DFT (r2SCAN) gives hexagonal Sr₂LaAu₆ [No. 191] a volume of 25.0 Å³/atom.
DFT (r2SCAN) predicts that tetragonal VCuZnAl [No. 99] has a volume of 13.4 Å³/atom.
DFT (r2SCAN) gives cubic Th₃Co₃Sb₄ [No. 220] a volume of 22.4 Å³/atom. When it is measured, the volume is 21.93 Å³/atom (diffraction).
DFT (r2SCAN) predicts that tetragonal Ca₂Ir₄Ge₃Sb [No. 115] has a volume of 18.8 Å³/atom.
r²SCAN+rVV10 predicts that rhombohedral Pb₂SeI₂ [No. 166] has a volume of 36.5 Å³/atom.
DFT (r2SCAN) predicts that tetragonal ordered Hf₀.₅Ti₀.₅VGe [No. 107] has a volume of 15.9 Å³/atom.
DFT (r2SCAN) predicts that Hf4ZnGa3 [Pmm2] has a volume of 18.4 Å³/atom.
r²SCAN+rVV10 predicts that monoclinic Sr₈AsN₄ [No. 12] has a volume of 28.5 Å³/atom.